Experiment gives NiTiO3 (R-3) an ordered moment of 2.25 μB (powder, for Ni, neutron diffraction). Within HSE06, ilmenite NiTiO3 (remark: not the ground state) is found to have a calculated maximum bandgap in the neighbourhood of the Fermi energy of 3.939 eV, a calculated electronic gap between occupied and empty levels of 3.939 eV and a largest atomic spin magnetic moment of 1.713 μB.
Within r2SCAN, a VWMoRu(110) slab (F-43m) (8.7 Å thick film) is found to have a calculated band-gap energy of 0.00 eV.
The neutral V_Cu defect in CuGe (P6_3/mmc) (Ge-rich environment, 32 atoms per supercell) was studied in PET-OMat-S (machine-learned potential), where its energy of formation equals 0.74 eV.
CaMg2Pt (Pnma) was studied in r2SCAN, where its cell parameter a equals 7.892 Å, its b-axis length equals 7.957 Å and its c lattice constant equals 5.671 Å.
Sb substituting for W in WAlO4 (C2/m) (1 in 6) was studied in PBEsol (remark: doubtful), where its energy of substitution equals 2.93 eV.
Within PBEsol, the neutral Li_i defect in ZrTiGe4O12 (C2) (calculated in a cell of 36 atoms) is found to have a net spin magnetic moment per cell of 1 μB and a largest atomic spin magnetic moment of 0.400 μB.
Within PBEsol, a Co2Hf3Si4(110) slab (C2/m) (10.7 Å thick film) is found to have an average DOS within approximately ±0.2 eV of the Fermi level of 0.632 states/eV per atom.
A thin (010)-oriented layer of MgSiPAs (~8 Å slab cut parallel to {110} of the tetragonal parent structure, with Bi occupying the outermost As sites) was studied in HSE12, where its ionization potential equals 5.38 eV.
Within optPBE-vdW, a nanosheet of Be2H3BO5 (P1) (1-layer) (remark: doubtful) is found to have an ionization potential of 4.52 eV.
Within r2SCAN, the neutral Ir_Yb defect in cubic Laves phase YbIr2 (Ir-rich environment, 24 atoms per supercell) is found to have an energy of formation of 2.12 eV.
Within PBEsol+DMFT, a BaMn2PAs(100) slab (I4mm) (7.6 Å thick film) is found to have a calculated band-gap energy of 0.00 eV.
Within rMS-RPBEl, a CaAu2In2(100) slab (I4/mmm) (6.5 Å thick film) (remark: doubtful) is found to have an average DOS within approximately ±0.2 eV of the Fermi level of 0.673 states/eV per atom.